r2SCAN predicts that rhombohedral Li2BeOF2 [R3m] has a formation energy of -3.07 eV per atom.
r2SCAN gives tetragonal LiMn2NS [P4/mmm] a formation energy of -0.80 eV per atom.
r2SCAN fit to orders predicts that perovskite SmTiO3 has a spin-wave bandwidth (total-energy mapping method) of 154 meV, a Weiss constant from a fit to ordered spin states of 156 K and a Dsw (energy-mapping method) of 205 meV Å².
PBE gives tetragonal beta-bismuth sesquioxide an average volume per atom of 18.8 Å3/atom. When it is measured, the volume is 16.88 Å³/atom (diffraction).
r2SCAN predicts that ferroelectric sodium nitrite has a net magnetization of 0.00 μB/atom.
HSE06 predicts that tetragonal Li2CaSnS4 [I-42m] has a theoretical min. direct gap of 3.65 eV.
r2SCAN+rVV10 predicts that rhombohedral trithorium tetranitride [R-3m] has a crystallographic density Dx of 10.60 g/cc, an energy above the convex hull of competing phases of -227 meV atom⁻¹ and a cohesion energy of 7.36 eV per atom. As measured, it has a density of 10.5 g/cm³ (α).
PBE gives tetragonal Cs2NbSCl5 [I4mm] an average volume per atom of 33.8 Å3/atom.
HSE06 predicts that monoclinic mercury(II) telluride [P2/c] has a theoretical VBM–CBM gap of 1.03 eV. Measurements on HgTe (F-43m) find a band gap of 0.0 eV (300 K).
r2SCAN gives tetragonal K3Bi2O2F5 [P4/nmm] a net magnetization of 0.00 μB/atom.
r2SCAN predicts that Mg3CrS4 [Pm-3m] has a net magnetization of 0.50 μB/atom.
r2SCAN+U gives triclinic NaNi3F12 [P-1] a crystallographic density Dx of 3.85 g/cc.
r2SCAN+rVV10 gives CsSrI3 [Cmcm] a net magnetization of 0.00 μB/atom.
r2SCAN+rVV10 predicts that Ca2Bi2TeCl5 [P-3m1] has a theoretical VBM–CBM gap of 0.28 eV.
r2SCAN predicts that B2 LaMg has a formation energy of -0.13 eV per atom. As measured, it has a formation enthalpy of -24.3 kJ/mol (298 K).
r2SCAN+rVV10 gives rhombohedral Sc2ZrC2Cl2 [R-3m] a net magnetization of 0.00 μB/atom.
r2SCAN+rVV10 gives cubic K3HgCl3 [Pm-3m] an average volume per atom of 35.4 Å3/atom.
PBE gives tetragonal Fe7ZnC [I-4m2] a net magnetization of 1.70 μB/atom.
r2SCAN, from the optical spectrum predicts that KAgCuO4 [C2/m] (wavelength: 633, thickness: 10) has an intraband plasma energy ħω_p of 1.65 eV.
r2SCAN predicts that triclinic LiCaVO4 [P1] has a crystallographic density Dx of 3.12 g/cc and a cohesion energy of 5.69 eV per atom.
PBE gives monoclinic Sc2Mg5Pt5Sn3 [C2] a net magnetization of 0.00 μB/atom.
HSE06 predicts that tetragonal Tl2PdBr5Cl [I4] has a theoretical VBM–CBM gap of 1.18 eV.
r2SCAN+rVV10 predicts that K2UTe3 [C2/m] has a formation energy of -1.23 eV per atom.
HSE06 predicts that RaIn2Te4 [I422] has a theoretical VBM–CBM gap of 1.58 eV.
r2SCAN gives tetragonal ScTi4C4N [I4/m] an average volume per atom of 10.4 Å3/atom.
HSE06 predicts that orthorhombic thallium monobromide [Cmcm] has a theoretical VBM–CBM gap of 2.63 eV. Experiment gives TlBr (Pm-3m) a band gap of 2.63 eV (single crystal, luminescence excitation spectra).
PBEsol gives monoclinic mercury(II) orthoborate [C2/m] a crystallographic density Dx of 7.58 g/cc.
r2SCAN+U predicts that tetragonal CuMn2F6 [P42/mnm] has a crystallographic density Dx of 4.19 g/cc.
PBE gives cubic K2TlBi [Fm-3m] an average volume per atom of 38.1 Å3/atom.
r2SCAN gives monoclinic Hf2Ta2O9 [P21/c] an average volume per atom of 10.3 Å3/atom.
r2SCAN predicts that cubic CuFe5O8 [F-43m] has a largest atomic magnetic moment of 3.81 Bohr magnetons, a saturation magnetisation μ_0M_s of 1.18 T, a modulus of the electron spin polarization P(EF) of 100 % and an energy by which FM order is favored over the best competing order of -154.6 meV per magnetic atom. Measurements on Cu0.5Fe2.5O4 (alloy, Fd-3m) find a saturation moment per atom of 0.7 μB (saturation magnetization at 10 K).
r2SCAN+U predicts that monoclinic Hg2FeWO6 [C2/m] has an average volume per atom of 18.2 Å3/atom.